We ran SevenNet-0+D3(BJ) (machine-learned potential) on laitakarite (Bi4Se3) [R-3m] (+2% biaxial strain in the (0001) plane) and found that its wavenumber of the lowest-lying optical phonon at the Brillouin zone centre (negative if imaginary) is 33.31 1/cm. When CdZn3S2Se2 [No. 156] is calculated with r2SCAN meta-GGA, the wavenumber of the lowest-lying optical phonon at the Brillouin zone centre (negative if imaginary) is 37.48 1/cm, the direction-averaged lattice contribution to the thermal conductivity at 300 K is 8.771 W/(m K), the lattice thermal conductivity perpendicular to the c axis at 300 K is 9.720 W/(m K), the c-axis lattice thermal conductivity at 300 K is 6.875 W/(m K) and the isotopically pure lattice thermal conductivity κ_pure at 300 K, averaged over x, y and z is 9.083 W/(m K). We ran r2SCAN meta-GGA on the yttrium ruthenium germanide YRuGe3 [No. 107] and found that its wavenumber of the lowest-lying optical phonon at the Brillouin zone centre (negative if imaginary) is 91.62 1/cm. When intermetallic ScHfAu4 [No. 123] is calculated with HSE06 hybrid DFT, the wavenumber of the lowest-lying optical phonon at the Brillouin zone centre (negative if imaginary) is 65.07 1/cm. When the potassium indium fluoride KIn2F7 [No. 65] is calculated with PET-MAD-S 1.6 (machine-learned potential), the wavenumber of the lowest-lying optical phonon at the Brillouin zone centre (negative if imaginary) is 59.62 1/cm. We ran HSE06 hybrid DFT on intermetallic Cu3NiAl8 [No. 221] (constrained to the NiPt3Al8 lattice) and found that its wavenumber of the lowest-lying optical phonon at the Brillouin zone centre (negative if imaginary) is 146.7 1/cm. We ran HSE06 hybrid DFT on intermetallic ZrAgAl [No. 187] (ε_[0001] = +1.5%, uniaxial) and found that its wavenumber of the lowest-lying optical phonon at the Brillouin zone centre (negative if imaginary) is 109.0 1/cm. When Na2HgSiS4 [No. 121] (ε_[110] = -4.5%, uniaxial) is calculated with PET-OMAD-S (machine-learned potential), the wavenumber of the lowest-lying optical phonon at the Brillouin zone centre (negative if imaginary) is 30.80 1/cm. We ran r²SCAN+rVV10 on CoSF [No. 156] and found that its wavenumber of the lowest-lying optical phonon at the Brillouin zone centre (negative if imaginary) is 251.3 1/cm. When ZrTa2Rh9 [P-3m1] (-2% uniaxial strain along [11-20]) is calculated with PET-OMat-S (machine-learned potential), the wavenumber of the lowest-lying optical phonon at the Brillouin zone centre (negative if imaginary) is 94.99 1/cm. When the silver mercury indium sulfide AgHg2InS4 [No. 121] (ε_[001] = +1%, uniaxial) is calculated with PET-MAD-S 1.6 (machine-learned potential), the wavenumber of the lowest-lying optical phonon at the Brillouin zone centre (negative if imaginary) is 17.27 1/cm. When In4GaAs3Sb2 [R3m] (+1.5% biaxial strain in the (11-20) plane) is calculated with GGA-PBEsol, the wavenumber of the lowest-lying optical phonon at the Brillouin zone centre (negative if imaginary) is 26.11 1/cm. As measured, La2Si2O7 (phase not stated) has a refractive index of 1.752 (at 589 nm, least principal value). When lanthanum disilicate (La2Si2O7) [No. 12] is calculated with r²SCAN+D3(BJ)-ATM, the wavenumber of the lowest-lying optical phonon at the Brillouin zone centre (negative if imaginary) is 43.20 1/cm, the direction-averaged optical dielectric constant is 3.181 and the directionally averaged long-wavelength refractive index is 1.784. When Ag2ZnSnS3Se [Cm] is calculated with PET-OMAD-S+D3(BJ) (machine-learned potential), the wavenumber of the lowest-lying optical phonon at the Brillouin zone centre (negative if imaginary) is 37.66 1/cm. When Cu3Au-type Pt3Sn (biaxially strained by +2% in the (001) plane, cell otherwise fixed) is calculated with r2SCAN meta-GGA, the wavenumber of the lowest-lying optical phonon at the Brillouin zone centre (negative if imaginary) is 69.34 1/cm. We ran PET-OMat-S (machine-learned potential) on intermetallic TiPt2Ag [No. 139] and found that its wavenumber of the lowest-lying optical phonon at the Brillouin zone centre (negative if imaginary) is 112.4 1/cm. When In3NAs2 [No. 156] is calculated with PET-OMat-S (machine-learned potential), the wavenumber of the lowest-lying optical phonon at the Brillouin zone centre (negative if imaginary) is 27.14 1/cm. We ran GGA-PBEsol on Cs3RbAu2AsP [No. 6] (constrained to the Cs3KAu2AsP lattice) and found that its wavenumber of the lowest-lying optical phonon at the Brillouin zone centre (negative if imaginary) is 36.66 1/cm. When rutile TiO2 [P42/mnm] is calculated with HSE06 hybrid DFT, the wavenumber of the lowest-lying optical phonon at the Brillouin zone centre (negative if imaginary) is 76.30 1/cm. When intermetallic CaAuAgIn [No. 216] is calculated with GGA-PBEsol, the wavenumber of the lowest-lying optical phonon at the Brillouin zone centre (negative if imaginary) is 62.75 1/cm. We ran HSE06 hybrid DFT on intermetallic HfPt2Ga [No. 194] (biaxial ε∥ = +1.5%, (11-20) plane) and found that its wavenumber of the lowest-lying optical phonon at the Brillouin zone centre (negative if imaginary) is 59.96 1/cm. We ran HSE06 hybrid DFT on intermetallic In3RhGa2 [No. 71] (constrained to the Mg3RhGa2 lattice) (remark: doubtful: it relaxed to a cell whose proportions differ from the given one's by over 8%) and found that its wavenumber of the lowest-lying optical phonon at the Brillouin zone centre (negative if imaginary) is 55.03 1/cm. As measured, unstrained ZnSe (F-43m) has an electronic permittivity of 5.9 and a refractive index of 2.62. We ran r²SCAN+D4 on wurtzite zinc selenide [No. 186] (biaxial ε∥ = -3%, (10-10) plane) and found that its wavenumber of the lowest-lying optical phonon at the Brillouin zone centre (negative if imaginary) is 47.85 1/cm, its direction-averaged optical dielectric constant is 6.293 and its directionally averaged long-wavelength refractive index is 2.509. We ran MACE-MPA-0 (machine-learned potential) on InB4NAs4 [No. 160] and found that its wavenumber of the lowest-lying optical phonon at the Brillouin zone centre (negative if imaginary) is 43.71 1/cm. When alpha-germanium telluride (strained +1.5% in shear between [0001] and [1-100]) is calculated with optB88-vdW, the wavenumber of the lowest-lying optical phonon at the Brillouin zone centre (negative if imaginary) is 96.19 1/cm. When the zinc hafnium oxide Zn2HfO4 [No. 227] is calculated with r2SCAN meta-GGA, the wavenumber of the lowest-lying optical phonon at the Brillouin zone centre (negative if imaginary) is 109.0 1/cm, the direction-averaged lattice contribution to the thermal conductivity at 300 K is 8.739 W/(m K) and the isotopically pure lattice thermal conductivity κ_pure at 300 K, averaged over x, y and z is 8.794 W/(m K). When CGe2Si5 [No. 121] is calculated with r2SCAN meta-GGA, the wavenumber of the lowest-lying optical phonon at the Brillouin zone centre (negative if imaginary) is 157.9 1/cm. We ran HSE06 hybrid DFT on intermetallic TaMo5 [No. 65] and found that its wavenumber of the lowest-lying optical phonon at the Brillouin zone centre (negative if imaginary) is 163.2 1/cm. We ran r2SCAN meta-GGA on RbMg4Sb3 [P4/mmm] and found that its wavenumber of the lowest-lying optical phonon at the Brillouin zone centre (negative if imaginary) is 40.17 1/cm. When M-YTaO4 [C2/c] (at 3 GPa) is calculated with r2SCAN meta-GGA, the wavenumber of the lowest-lying optical phonon at the Brillouin zone centre (negative if imaginary) is 118.2 1/cm. We ran SevenNet-0 (machine-learned potential) on CsSrCO3F [P-6m2] and found that its wavenumber of the lowest-lying optical phonon at the Brillouin zone centre (negative if imaginary) is 80.60 1/cm. When ordered Ge0.7Sn0.3 [No. 44] is calculated with PET-MAD-S 1.6 (machine-learned potential), the wavenumber of the lowest-lying optical phonon at the Brillouin zone centre (negative if imaginary) is 44.24 1/cm.